Calculated properties

Crystal; Symmetry; Case; Theory; Remark; Result; experiment
CuIn4GaS8 (copper indium gallium sulfide); F-43m; biaxial ε∥ = -2%, (111) plane; rev-vdW-DF2; -; DOS near EF (about ±0.4 eV) 0.074 states/eV per atom; -
ordered Sc0.5In0.5N; P3m1; -; SCAN; -; electron effective mass m* 0.21 m0; -
tungsten triselenide; P6/mmm; -; PBE; -; "stiffness matrix element C33 148.2 GPa; stiffness matrix element C44 13.34 GPa; Poisson's ratio (Voigt–Reuss–Hill average) 0.281; vL (polycrystal) 4.250 km s⁻¹; polycrystalline transverse sound velocity 2.347 km s⁻¹; Debye temperature from elastic constants 243.2 K"; -
ScGaO3 (scandium gallium oxide); R3c; -; PBE; -; volume 11.0 Å³/atom; -
Hf-Nb-Fe compound Hf3NbFe8; P3m1; uniaxial strain ∥ [0001]: +1.6%; SevenNet-l3i5 (machine-learned potential); -; "strain energy per atom 2.029 meV/atom; tension-positive uniaxial stress 2.922 GPa"; -
PbTi2HfO6 (lead titanium hafnium oxide); R32; -; PBE; -; volume 12.1 Å³/atom; -
ordered W0.5Mo0.5S2; -; freestanding sheet; PBE; -; calculated smallest direct gap 1.815 eV; -
zirconium germanate; I-4m2; -; r2SCAN; -; "stiffness matrix element C13 143.7 GPa; stiffness matrix element C33 271.4 GPa; stiffness matrix element C44 43.26 GPa; Poisson's ratio (Voigt–Reuss–Hill average) 0.359; vL (polycrystal) 7.248 km s⁻¹; polycrystalline transverse sound velocity 3.399 km s⁻¹"; -
W2MoS5Se; -; sheet; PBE; doubtful; EA 4.10 eV; -
Cr3GaO; Pm-3m; at 15 GPa; SevenNet-l3i5 (machine-learned potential); -; volume 9.8 Å³/atom; -
HfNb2VC4; R3m; -0.5% biaxial strain in the (0001) plane; MACE-MPA-0 (machine-learned potential); -; "strain energy per atom 0.942 meV/atom; avg. in-plane stress (+ = tension) -2.738 GPa"; -
ZrCo6Ge6 (zirconium cobalt germanide); P6/mmm; -; PBE; -; volume 13.3 Å³/atom; volume 13.32 Å³/atom (diffraction)
Ba2SrTi3O9 (barium strontium titanium oxide); P4mm; biaxial ε∥ = -1.2%, (001) plane; PET-OMAD-S (machine-learned potential); -; "strain energy per atom 3.189 meV/atom; avg. in-plane stress (+ = tension) -3.454 GPa"; -
zinc-blende ZnS; F-43m; biaxial ε∥ = -1.2%, (001) plane; r2SCAN; -; reciprocal of the direction-averaged inverse hole effective mass 0.395 m0; unstrained ZnS (zincblende, F-43m): hole mass 0.59 m_e (300 K)
CuTi4AlSe8 (copper titanium aluminum selenide); F-43m; -; PET-OMat-S (machine-learned potential); -; bulk modulus 72 GPa; -
Co2NiSi6 (cobalt nickel silicide); P-3m1; biaxial ε∥ = -1.2%, (0001) plane; SevenNet-0 (machine-learned potential); without LO-TO splitting; highest optical phonon frequency at Γ 392 cm-1; -
In2Ga3P5; R3m; -2.25% biaxial strain in the (0001) plane; PBE; -; electron effective mass m* 0.09 m0; -
tellurium-I; -; -; LDA; -; "G_Hill 29.88 GPa; isotropic Young's modulus in the Voigt–Reuss–Hill (VRH) scheme 74.92 GPa; stiffness matrix element C11 75.92 GPa; stiffness matrix element C12 19.22 GPa; stiffness matrix element C13 46.55 GPa; stiffness matrix element C33 107.5 GPa"; shear modulus 16.7 GPa (A8), Young's modulus 43 GPa (trigonal), C11 32.7 GPa (single crystal, 295 K, sound velocity), C12 9 GPa (single crystal, 293 K, ultrasonic), C13 24.9 GPa (trigonal, single crystal, constant electric field), C33 71 GPa (single crystal)
Sr3ZrHf2O9 (strontium zirconium hafnium oxide); P4/mmm; biaxial ε∥ = +3%, (001) plane; PBEsol; -; "strain energy per atom 28.45 meV/atom; avg. in-plane stress (+ = tension) 10.19 GPa"; -
cubic perovskite barium zirconate; -; -; LDA; -; calculated smallest direct gap 3.348 eV; smallest direct gap 4.86 eV (cubic perovskite, UV-visible transmittance)
SnSi2CGe2; Imm2; +2.4% biaxial strain in the (010) plane; PBE; -; volume 20.3 Å³/atom; -
CuInAsCl; R3m; -; HSE06; -; calculated bandgap energy 1.15 eV; -
ordered Sn0.375Ge0.625; Pm; strained +1.5% in shear between [100] and [010]; PBEsol; -; "strain energy per atom 0.496 meV/atom; τ 0.455 GPa"; -
scandium niobate; P-4m2; pressurized to 12 GPa; mBJ; doubtful; electron effective mass m* 0.87 m0; -
La3FeO6 (lanthanum iron oxide); P3m1; using the La3LuO6 cell parameters; PBE; -; largest local spin magnetic moment μ_spin 3.875 μB; -
IrCoNiSi6 (iridium cobalt nickel silicide); Imm2; -; PET-OMat-S (machine-learned potential); -; ΔEf -0.44 eV per atom; -
rock-salt TiN; Fm-3m; -2.4% uniaxial strain along [111]; SevenNet-0 (machine-learned potential); -; lowest q = 0 optical phonon frequency ν_opt (minus sign if imaginary) 480.5 cm-1; -
L12 Ni3Ga; -; -; RPBE; -; net spin moment 0.21 μB/atom; "Ni3Ga (Pm-3m): saturation moment per atom 0.122 μB (doped with 1 at.% Fe; printed per Fe atom, magnetization)"
Li3MoF6 (lithium molybdenum fluoride); Fm-3m; pressurized to 15 GPa; HSE06@PBE; -; calculated bandgap energy 2.77 eV; -
rock-salt sodium hydride; -; uniaxial strain ∥ [001]: +1.2%; PBEsol; -; "lowest q = 0 optical phonon frequency ν_opt (minus sign if imaginary) 486.9 cm-1; mean electronic dielectric constant ε∞ 3.244; orientationally averaged refractive index in the long-wavelength limit 1.801; signed birefringence (nε − nω) 0.008"; unstrained NaH (B1, Fm-3m): refractive index 1.47 (at 589 nm)
HfZr2Se6 (hafnium zirconium selenide); C2/m; under uniaxial strain of +2.4% in the [100] direction, other dimensions fixed; SevenNet-l3i5+D3(BJ) (machine-learned potential); -; "strain energy per atom 4.225 meV/atom; tension-positive uniaxial stress 2.256 GPa"; -
w-boron nitride; P6_3mc; +1.6% biaxial strain in (11-20), no Poisson relaxation; GLLB-SC; -; electron effective mass m* 0.43 m0; -